Q: What does PBE+D3(BJ) give for CdZnAs2S6 [C2]?
A: The average volume per atom is 21 A^3/atom.

Task: estimate the PET-MAD-S 1.6 (machine-learned potential) result for the neutral antimony vacancy in Zn2CaAsSb [P3m1] (pure-element reservoirs, 30-atom supercell).
Answer: defect formation energy 2.2 eV

Q: What does SCAN give for InNiZr2Zn [Cmmm]?
A: The density of states N(E) averaged over approximately E_F ± 0.4 eV is 0.584 states/eV per atom.

Task: estimate the HSE06@PBE result for the (010) surface of SiO2 [Pna21] (7.0 Å film).
Answer: valence band maximum below the vacuum level 9.4 eV
As measured, SiO2 (amorphous) has an ionisation energy of 9.4 eV.

Task: estimate the HSE06@PBE result for a nanosheet of CdI2-type MgCl2 (1-layer-thick film).
Answer: theoretical minimum vertical band gap 7.441 eV
Experiment gives bulk MgCl2 (R-3m) a band gap of 7.5 eV (estimated from Cl K X-ray emission and absorption spectra).

Q: What does DFT (PBEsol) give for the (1 1 0) surface plane of B2 RuSi (10.3 Å thick film)?
A: The density of states N(E) averaged over approximately E_F ± 0.2 eV is 0.348 states/eV per atom.

Task: estimate the r2SCAN+D3(BJ)-ATM result for Ga3Al2P4As [R3m].
Answer: conduction-band effective mass 0.39 mₑ

Task: estimate the MACE-MPA-0 (machine-learned potential) result for the neutral boron vacancy in AlBP2 [R3m] (pure-element reservoirs, 28-atom supercell).
Answer: defect formation energy 0.0 eV

Task: estimate the MACE-MPA-0 (machine-learned potential) result for TiZrSrBaO6 [Pmmm].
Answer: Debye temperature from elastic constants 554.0 K

Q: What does r2SCAN meta-GGA give for the (111) surface of Cs2ZrI6 [Fm-3m] (6.7 Å film)?
A: The E_surf is 0.1 J m-2.

Task: estimate the DFT (PBE) result for a nanosheet of 1T-TiSe2 [P-3m1] (2-layer stack).
Answer: density of states N(E) averaged over approximately E_F ± 0.2 eV 0.279 states/eV per atom

Q: What does DFT-LDA give for a titanium dopant on a hafnium site (site 1 of 3) in Nb2TaHf3N6 [P3m1] (1 out of 12)?
A: The length of lattice vector a is 3.007 angstrom, the lattice constant c is 16.25 angstrom, the avg. dopant–NN distance (6 neighbors) is 2.167 angstrom and the lattice volume change on a per-atom basis is -0.736 %.

Task: estimate the r2SCAN+D3(BJ) result for a sheet of Janus SnSSe [P3m1] (1 layer) (remark: doubtful).
Answer: EA 5.4 eV

Task: estimate the r2SCAN meta-GGA result for the (10-10) surface plane of TiNbN2 [P-3m1] (10.1 Å thick film).
Answer: workfunction 4.0 eV

Q: What does GFN1-xTB (tight binding) give for hexagonal diamond Si [P6_3/mmc]?
A: The Voigt–Reuss–Hill shear modulus is 44.74 GPa, the isotropic Young's modulus in the Voigt–Reuss–Hill (VRH) scheme is 113.8 GPa, the C11 is 150.6 GPa, the C12 is 53.54 GPa, the C13 is 41.95 GPa and the C33 is 171.0 GPa.
When Si (Fd-3m) is measured, the Young's modulus is 160 GPa (roughly). When Si (phase not stated) is measured, the shear modulus is 66.5 GPa (isotropic average).

Q: What does DFT (PBE) give for Sn substituting for Ga in GaAlNP [R3m] (1 in 7)?
A: The substitution energy E_sub is 0.8 eV.

Q: What does DFT (PBEsol) give for the neutral phosphorus vacancy (site 1 of 7) in In6GaP7 [R3m] (42-site supercell) (remark: doubtful)?
A: The total spin moment m_s of the cell is 0.103 Bohr magnetons and the maximum local spin moment is 0.008 Bohr magnetons.

Task: estimate the HSE06 hybrid DFT result for a selenium dopant on a phosphorus site in Al3PAsSb [P3m1] (1 out of 4) (remark: doubtful).
Answer: theoretical widest gap in the density of states around E_F 0.800 eV, total spin moment m_s of the cell 0.000 Bohr magnetons and maximum local spin moment 0.000 Bohr magnetons

Q: What does SCAN give for a tantalum dopant on an iridium site in IrO2 [P4_2/mnm] (1 out of 8)?
A: The density of states N(E) averaged over approximately E_F ± 0.4 eV is 0.394 states/eV per atom.

Q: What does HSE06 hybrid DFT give for GeSi5N8 [Pm]?
A: The theoretical widest gap in the density of states around E_F is 5.552 eV and the theoretical occupied-unoccupied gap is 5.552 eV.

Task: estimate the SevenNet-0 (machine-learned potential) result for CaFI [P6_3/mmc].
Answer: average volume per atom 38 A^3/atom

Task: estimate the DFT (PBEsol) result for the neutral sodium vacancy (4-fold site) in AgLiNa6S4 [P-1] (pure-element reservoirs, 24-atom supercell).
Answer: defect formation energy 3.2 eV

Q: What does DFT (PBEsol) give for a carbon dopant on a nitrogen site in AuCa2N [P2_1/m] (1 out of 8)?
A: The length of lattice vector a is 3.533 angstrom, the length of lattice vector b is 4.868 angstrom, the lattice constant c is 9.157 angstrom, the avg. dopant–NN distance (6 neighbors) is 2.514 angstrom and the lattice volume change on a per-atom basis is 1.056 %.

Q: What does rev-vdW-DF2 give for a bismuth dopant on a tin site in SnGeSeTe [Pmn2_1] (12.5% Bi-doped, at a (010) biaxial strain of -3% (ordered structure's axes))?
A: The length of lattice vector a is 4.076 angstrom, the length of lattice vector b is 11.91 angstrom, the lattice constant c is 4.337 angstrom, the avg. dopant–NN distance (5 neighbors) is 2.936 angstrom and the lattice volume change on a per-atom basis is -0.815 %.